At the r²SCAN level, Zn3SSe2 (space group Cmc21) (-1.5% biaxial strain in the (100) plane) shows a lattice constant a of 11.96 angstrom, a b lattice parameter of 6.710 angstrom, a length of lattice vector c of 6.358 angstrom, a calculated density of 5.028 g cm⁻³, an average nearest-neighbor distance ⟨dNN⟩ of 2.360 angstrom and a distance from sulfur to the closest atom in its first coordination shell of 2.320 angstrom.
At the PBE level, the Co-Pb-Bi compound Co₂PbBi₃ (space group Pnnm, no. 58) shows a lattice constant a of 8.698 angstrom, a b lattice parameter of 17.98 angstrom and a length of lattice vector c of 3.671 angstrom.
At the PBE level, BiMgSbSe₄ (space group C2/m, no. 12) (-1% [100] uniaxial strain) shows a lattice constant a of 13.34 angstrom, a b lattice parameter of 4.080 angstrom, a length of lattice vector c of 15.92 angstrom, a calculated density of 5.660 g cm⁻³, an average nearest-neighbor distance ⟨dNN⟩ of 2.708 angstrom and a distance from selenium to the closest atom in its first coordination shell of 2.642 angstrom.
At the PBE level, niobium vanadium oxide (NbV₃O₈) (space group Cmmm, no. 65) shows a lattice constant a of 6.556 angstrom, a b lattice parameter of 6.593 angstrom, a length of lattice vector c of 5.847 angstrom, a calculated density of 4.912 g cm⁻³, an average nearest-neighbor distance ⟨dNN⟩ of 1.954 angstrom and a distance from vanadium to the closest atom in its first coordination shell of 1.921 angstrom.
At the PBEsol level, indium gallium antimonide (In₃Ga₂Sb₅) (space group R3m, no. 160) (-1.5% (0001) biaxial strain) shows a lattice constant a of 4.429 angstrom, a length of lattice vector c of 55.68 angstrom, a calculated density of 5.754 g cm⁻³, an average nearest-neighbor distance ⟨dNN⟩ of 2.703 angstrom, a distance from indium to the closest atom in its first coordination shell of 2.766 angstrom and a d_max from In to its first coordination shell of 2.817 angstrom.
At the rVV10 level, SnGeSe2 (space group Pmc21) (-4.5% uniaxial strain along [100]) shows a lattice constant a of 3.898 angstrom, a b lattice parameter of 4.766 angstrom, a length of lattice vector c of 11.53 angstrom, a calculated density of 5.418 g cm⁻³, an average nearest-neighbor distance ⟨dNN⟩ of 2.650 angstrom and a distance from selenium to the closest atom in its first coordination shell of 2.603 angstrom.
According to LDA, Ge₅SiN₈ (space group I-4, no. 82) has a lattice constant a of 6.730 angstrom, a length of lattice vector c of 6.674 angstrom, a calculated density of 5.530 g cm⁻³ and an average nearest-neighbor distance ⟨dNN⟩ of 1.796 angstrom.
According to PBEsol, TiSiO4 (space group P2) (+3% uniaxial strain along [001]) has a lattice constant a of 5.801 angstrom, a b lattice parameter of 5.309 angstrom, a length of lattice vector c of 9.509 angstrom, a calculated density of 2.381 g cm⁻³, an average nearest-neighbor distance ⟨dNN⟩ of 1.675 angstrom and a distance from oxygen to the closest atom in its first coordination shell of 1.624 angstrom.
At the PBEsol level, the Mo-Co-Ni compound MoCoNi (space group P3m1, no. 156) shows a lattice constant a of 2.605 angstrom, a length of lattice vector c of 6.200 angstrom, a calculated density of 9.734 g cm⁻³ and an average nearest-neighbor distance ⟨dNN⟩ of 2.505 angstrom.
At the r²SCAN level, the Ta-W-Ag compound TaW₃Ag (space group Cm, no. 8) (at 5 GPa) shows a lattice constant a of 13.27 angstrom, a b lattice parameter of 4.554 angstrom, a length of lattice vector c of 2.700 angstrom, a calculated density of 17.24 g cm⁻³, an average nearest-neighbor distance ⟨dNN⟩ of 2.700 angstrom and a distance from silver to the closest atom in its first coordination shell of 2.700 angstrom.
According to PBEsol, trigonal BaSi₂ (space group P-3m1, no. 164) (at 2 GPa) has a lattice constant a of 4.016 angstrom, a length of lattice vector c of 5.117 angstrom, a calculated density of 4.496 g cm⁻³, an average nearest-neighbor distance ⟨dNN⟩ of 2.674 angstrom, a distance from barium to the closest atom in its first coordination shell of 3.251 angstrom and a d_max from Ba to its first coordination shell of 3.251 angstrom. Experiment gives BaSi2 (P-3m1) at ambient pressure a = 4.061, c = 5.293 Å (polycrystal, powder XRD). Experiment gives BaSi2 (high-pressure form, EuGe2 type, P-3m1) a density of 4.26 g/cm³.
At the PBEsol level, titanium palladium germanide (TiPdGe) (space group P-62m, no. 189) (-1% (0001) biaxial strain) shows a lattice constant a of 6.492 angstrom, a length of lattice vector c of 3.735 angstrom, a calculated density of 8.292 g cm⁻³, an average nearest-neighbor distance ⟨dNN⟩ of 2.537 angstrom, a distance from titanium to the closest atom in its first coordination shell of 2.692 angstrom and a d_max from Ti to its first coordination shell of 3.004 angstrom. In experiments on unstrained TiPdGe (P-62m), a = 6.603, c = 3.7 Å (X-ray diffraction).
At the PBEsol level, the Fe-Co-Pt-Ni compound Fe₃CoPt₃Ni₅ (space group Pmm2, no. 25) (+2% (001) biaxial strain) shows a lattice constant a of 3.683 angstrom, a b lattice parameter of 3.686 angstrom, a length of lattice vector c of 10.71 angstrom, a calculated density of 12.63 g cm⁻³, an average nearest-neighbor distance ⟨dNN⟩ of 2.559 angstrom and a distance from iron to the closest atom in its first coordination shell of 2.559 angstrom.
According to PBEsol, the Hf-Cd compound HfCd₂ (space group P6₃/mmc, no. 194) (-2% (0001) biaxial strain) has a lattice constant a of 5.482 angstrom, a length of lattice vector c of 9.057 angstrom, a calculated density of 11.36 g cm⁻³, an average nearest-neighbor distance ⟨dNN⟩ of 2.867 angstrom, a distance from cadmium to the closest atom in its first coordination shell of 2.661 angstrom and a d_max from Cd to its first coordination shell of 3.238 angstrom.
According to PBE+D3(BJ), sulphotsumoite (Bi₃Te₂S) has a lattice constant a of 4.316 angstrom, a length of lattice vector c of 23.27 angstrom, a calculated density of 8.087 g cm⁻³ and an average nearest-neighbor distance ⟨dNN⟩ of 2.992 angstrom. Experimentally, it has a = 4.316, c = 23.43 Å (X-ray diffraction) and a density of 8.03 g/cm³ (sulphotsumoite, from X-ray cell).
At the r²SCAN level, TiGeSiO₆ (space group P2, no. 3) (-3% (001) biaxial strain) shows a lattice constant a of 5.118 angstrom, a b lattice parameter of 5.753 angstrom, a length of lattice vector c of 5.540 angstrom, a calculated density of 2.787 g cm⁻³, an average nearest-neighbor distance ⟨dNN⟩ of 1.668 angstrom and a distance from silicon to the closest atom in its first coordination shell of 1.601 angstrom.
At the LDA level, CsSc3Au2Te6 (space group C2/m) (+0.75% uniaxial strain along [010]) shows a lattice constant a of 17.28 angstrom, a b lattice parameter of 4.177 angstrom, a length of lattice vector c of 10.31 angstrom, a calculated density of 6.827 g cm⁻³, an average nearest-neighbor distance ⟨dNN⟩ of 2.856 angstrom and a distance from scandium to the closest atom in its first coordination shell of 2.810 angstrom.
According to PBEsol, the Pt-Cu-Al compound PtCuAl₂ (space group P2/m, no. 10) has a lattice constant a of 4.418 angstrom, a b lattice parameter of 2.831 angstrom, a length of lattice vector c of 4.810 angstrom, a calculated density of 9.267 g cm⁻³, an average nearest-neighbor distance ⟨dNN⟩ of 2.604 angstrom and an interaxial angle β in the conventional cell of 111.4 degrees.
At the PBE+U level, orthorhombic FeErO₃ shows a lattice constant a of 5.609 angstrom, a b lattice parameter of 7.668 angstrom and a length of lattice vector c of 5.279 angstrom. Measurements on it find a = 5.252, b = 5.576, c = 7.579 Å (orthorhombic distorted perovskite, Pbnm setting, diffraction, on the paper's own axes).
According to rev-vdW-DF2, tetragonal FeBiO₃ (-0.8% (001) biaxial strain) has a lattice constant a of 3.685 angstrom, a length of lattice vector c of 4.797 angstrom, a calculated density of 7.975 g cm⁻³, an average nearest-neighbor distance ⟨dNN⟩ of 1.993 angstrom, a distance from iron to the closest atom in its first coordination shell of 1.858 angstrom and a d_max from Fe to its first coordination shell of 1.961 angstrom. As measured, unstrained FeBiO3 (R3c) has a density of 8.4 g/cm³.
At the PBE level, Cs2CuAlBr6 (space group Fm-3m) shows a lattice constant a of 10.67 angstrom, a calculated density of 4.565 g cm⁻³ and an average nearest-neighbor distance ⟨dNN⟩ of 2.836 angstrom.
According to PBE, tantalum niobium carbide (Ta₃NbC₄) (space group Pmmm, no. 47) has a lattice constant a of 3.173 angstrom, a b lattice parameter of 4.466 angstrom, a length of lattice vector c of 6.345 angstrom, a calculated density of 12.63 g cm⁻³ and an average nearest-neighbor distance ⟨dNN⟩ of 2.233 angstrom.
According to r²SCAN, a nanosheet of W₂SSe₃ has a lattice constant a of 3.282 angstrom, a b lattice parameter of 5.681 angstrom, an average nearest-neighbor distance ⟨dNN⟩ of 2.472 angstrom, a geometric thickness (center to center of the outermost atoms) of 3.378 angstrom, a distance from selenium to the closest atom in its first coordination shell of 2.529 angstrom and a d_max from Se to its first coordination shell of 2.545 angstrom.
According to PBE, HfZr3S8 (space group P-42m) (at 1.5 GPa) has a lattice constant a of 6.245 angstrom, a length of lattice vector c of 6.250 angstrom, a calculated density of 4.828 g cm⁻³, an average nearest-neighbor distance ⟨dNN⟩ of 2.536 angstrom, a distance from sulfur to the closest atom in its first coordination shell of 2.453 angstrom and a d_max from S to its first coordination shell of 2.601 angstrom.